TaWS2Se2 in P-6m2 by LAK → DOS near EF (about ±0.2 eV) 0.416 states/eV per atom
HfPtSi2 in Pmma by rSCAN → DOS near EF (about ±0.2 eV) 0.474 states/eV per atom
HfZr3Si4 in Pmmn by PET-OMAD-S (machine-learned potential) → formation energy per atom -0.62 eV per atom
Ba3Sn2 in P43212 by HSE06 hybrid DFT → calculated band-gap energy 0.94 eV
fluorite-type vanadium dihydride by GGA-PBEsol → DOS near EF (about ±0.2 eV) 0.466 states/eV per atom, Fermi-surface average of vF 3.475 10⁵ m/s
ScInO3 in R32 by GGA-PBE (remark: doubtful) → directionally averaged hole effective mass (harmonic mean) 1.452 m₀
LiCa2InO4 in P4/mmm by MACE-MPA-0 (machine-learned potential) → formation energy per atom -2.12 eV per atom
SnPtS2Se2, two-dimensional (2D) nanosheet, +1.2% biaxial strain in its plane by rVV10 (remark: doubtful) → IP 6.10 eV
KRbCd2O3 in R-3m, at 3 GPa by GGA-PBE → cell volume per atom 23.7 Å^3/atom
InVN2Cl2 in Cm by DFT-LDA → calculated lowest direct bandgap 1.410 eV
CdSnTe2 in P4mm by rev-vdW-DF2 → cell volume per atom 32.0 Å^3/atom
VNbO4 in Cmmm, +1% biaxial strain in the (010) plane by vdW-DF-cx → net magnetization 0.31 Bohr magnetons per atom
ScGaAl2N4 in Cm, -4.5% uniaxial strain along [010], other dimensions held by GGA-PBEsol → mean nearest-neighbor separation 1.896 Å, shortest Sc–neighbor distance in the first coordination shell 1.989 Å, maximum distance from Sc to its first-shell neighbors 2.062 Å
HfZrSeS3O2, sheet by GLLB-SC → effective mass of electrons 0.87 m₀
ordered W0.5Mo0.5Co3 in P-6m2 by GGA-PBE → cell volume per atom 11.5 Å^3/atom
Mg2Si in Fm-3m by SevenNet-0+D3(BJ) (machine-learned potential) → cell volume per atom 20.6 Å^3/atom; vs experimental value: volume = 21.34 Å³/atom (diffraction)